Cs2O (R-3m), (11-20) surface, 12.8 Å film by GGA-PBE → surface energy 0.1 J m-2
Fe2P-type Pd₂Ge by DFT-LDA → N(E) within ~0.2 eV of EF 0.211 states/eV per atom
monoclinic ordered Hf₀.₅Zr₀.₅Br₄ (P2, No. 3) by rev-vdW-DF2 (remark: doubtful) → hole eff. mass (directional harmonic avg.) 1.248 m₀
Bi4Sb2Se3Te6 (Cm), sheet, 2 layers by PBE+D3(BJ) → nearest-neighbor distance averaged over all atoms 2.990 Å, thickness between the outermost atoms 17.29 Å, average interlayer spacing 9.937 Å
Y2ScAl2InN6 (C2/m) by r2SCAN meta-GGA → hole eff. mass (directional harmonic avg.) 0.441 m₀, enthalpy of mixing ΔH_mix from the C2/m end members Y₂Sc₃InN₆ and Y₂Al₃InN₆ 51.81 meV/atom
Al4N3P (Pm), under +1.5% of biaxial strain in the (001) plane (on the ordered crystal's own axes) by GGA-PBE → length of lattice vector a 5.407 Å, unit-cell parameter b 3.349 Å, lattice parameter c 5.732 Å
rhombohedral Cu₃TaSeS₃ (R3m, No. 160) by PET-OMAD-S+D3(BJ) (machine-learned potential) → bulk modulus K 47 GPa
rhombohedral ordered Si₀.₅Ge₀.₅ (R-3m, No. 166), (11-20) face, 9.9-Å-thick slab passivated with hydrogen by GGA-PBE → ionization potential (IP) 4.6 eV
rhombohedral ordered Na₀.₅Li₀.₅TaO₃ (R3, No. 146) by GGA-PBEsol → average electron effective mass 0.87 m₀
trigonal Cd₄Mg₂S₃Se₃ (P-3m1, No. 164) by GGA-PBE → length of lattice vector a 3.906 Å, lattice parameter c 19.29 Å
cubic MgZrRuGa (F-43m, No. 216), (110) face, film thickness 9.1 Å by GGA-PBE (remark: doubtful: it includes the strain energy of another functional's geometry) → surface energy 1.4 J m-2
rock-salt BaSe (Fm-3m) by PET-OMat-S (machine-learned potential) → volume per atom 37 Å³/atom [measured: volume 35.94 Å³/atom (diffraction)]
L10 NiFe (P4/mmm) by GGA-PBEsol → N(E) within ~0.2 eV of EF 0.620 states/eV per atom, average Fermi velocity 4.524 10⁵ m/s, spin polarization near EF -31.91 %, largest single-site spin moment (m_max) 2.570 μ_B [measured: NiFe (alloy, Fm-3m): ordered moment 2.6 μB (for Fe, neutron diffuse scattering)]
rhombohedral ScAlO₃ (R3c, No. 161), point defect Al_{Sc}⁰, 40-atom supercell, referenced to the pure elements by GGA-PBEsol → defect formation enthalpy ΔHf 1.7 eV
MoSi2-type Zr₂Pd (I4/mmm, No. 139) by MACE-MPA-0 (machine-learned potential) → heat of formation -0.5 eV/atom
hexagonal WSiC₂ (P6₃mc, No. 186), (11-20) face, film thickness 7.7 Å by GGA-PBE → N(E) within ~0.2 eV of EF 0.297 states/eV per atom
Ti4V4Mn4FeCo3 (I4mm) by GGA-PBEsol → density 7.345 g/cm^3, nearest-neighbor distance averaged over all atoms 2.473 Å, length of lattice vector a 5.773 Å, lattice parameter c 11.50 Å, average distance between Fe and its 14 nearest neighbours 2.666 Å, average distance between Co and its 14 nearest neighbours 2.670 Å
Ge2SSe, neutral Se vacancy in a sheet, 32-atom cell by PBE0@PBE → electron affinity (EA) 3.0 eV
Cu8O3S (P-42m), neutral S-on-Cu antisite (next to 2 O), 24-atom cell, from the pure elements by GGA-PBEsol → defect formation enthalpy ΔHf 1.0 eV
GaTeCl, point defect Sn_{Ga} in a sheet, site fraction 1/12 by HSE06@PBE → calculated largest Eg near the Fermi energy 1.258 eV, calculated occupied-unoccupied gap 0.800 eV, cell spin magnetic moment 0.999 μ_B, largest single-site spin moment (m_max) 0.138 μ_B
W4Se5Te3 (P3m1) by PBE+D3(BJ) → bulk modulus K 55 GPa
TaNbP2 (Pmm2) by GGA-PBEsol → bulk modulus K 211 GPa
SnSi5C6 (P31m), (10-10) surface, 14.3 Å film by GGA-PBE → ionization potential (IP) 5.9 eV
tetragonal Ag₃Al₄ (I4/mmm, No. 139), point defect Nᵢ⁰, 35-atom simulation cell, Ag-rich chemical potentials by PET-MAD-S 1.6 (machine-learned potential) → defect formation enthalpy ΔHf 0.0 eV